Simulation summary

| Compound | Symmetry | observed | Theory | Remark | Result |
|---|---|---|---|---|---|
| rock-salt AgCl | Fm-3m | volume = 21.33 Å³/atom (diffraction) | PBE | - | volume 22.4 A^3/atom |
| Ga8P3NAs4 | R3m | - | MACE-MPA-0 (machine-learned potential) | without LO-TO splitting | highest optical phonon frequency at Γ 370 cm^-1 |